| compound | space group | measured | method | remark | result |
|---|---|---|---|---|---|
| BiAlCl$_6$ | #146 | BiAlCl6 (P21/c): volume = 29.79 Å³/atom (diffraction) | r²SCAN | - | cell volume per atom 28.1 A^3/atom |
| Pb3Sn | Pm-3m | - | r2SCAN+rVV10 | - | G 13 GPa; E-modulus 35 GPa |
| vysotskite (PdS) | #84 | - | r²SCAN | - | lattice thermal conductivity along the a axis at 300 K from the Boltzmann transport equation with r2SCAN 24.29 W/mK; lattice thermal cond. κ$_{latt}$ ∥ b (T = 300 K, r2SCAN, Boltzmann eq.) 24.29 W/mK; lattice thermal conductivity κ$_L$ in the c direction at 300 K from the phonon BTE with the r2SCAN functional 18.49 W/mK; MFP below which phonons contribute 50% of κ$_{lat}$ at 300 K (r²SCAN, BTE) 149.5 nm; isotope-pure κ$_{ph}$ at T = 300 K, averaged over directions (BTE, r2SCAN) 24.67 W/mK; four-phonon (4ph) share of scattering among the phonons responsible for heat transport at 300 K from the Peierls–Boltzmann equation in r2SCAN 12.4 % |
| Zn2Sn3O8 | C2/m | - | r2SCANh | - | net magnetic moment μ 0.00 μ_B/atom |
| beta-SbO2 | C2/c | Sb2O4 (phase not stated): formation enthalpy = -213 kcal/mol (298 K) | r2SCAN+rVV10 | - | E$_f$ -1.57 eV per atom |
| LuBiCl$_6$ | #5 | - | PBEsol | - | cell volume per atom 32.5 A^3/atom |
| Tl$_3$VO$_4$ | #44 | - | r²SCAN | - | mass density 7.68 g/cm^3; ΔE vs. competing phases 7 meV per atom; cohesive energy 4.46 eV per atom |
| MoTc$_6$C | #156 | - | isotropic Eliashberg theory in r2SCAN | - | superconducting transition temperature from isotropic Eliashberg theory 12.2 K |
| CuSbTe2 | C2/m | - | r2SCAN+rVV10 | - | net magnetic moment μ 0.00 μ_B/atom |
| Zn2Si5O12 | P212121 | - | r²SCAN | - | net magnetic moment μ 0.00 μ_B/atom |
| BaSr$_3$Mn$_4$O$_{12}$ | #187 | - | r2SCAN+U | without LO-TO splitting | highest Γ-point phonon frequency 796 cm⁻¹ |
| CuVMoO$_6$ | #5 | - | r²SCAN | - | cell volume per atom 10.9 A^3/atom |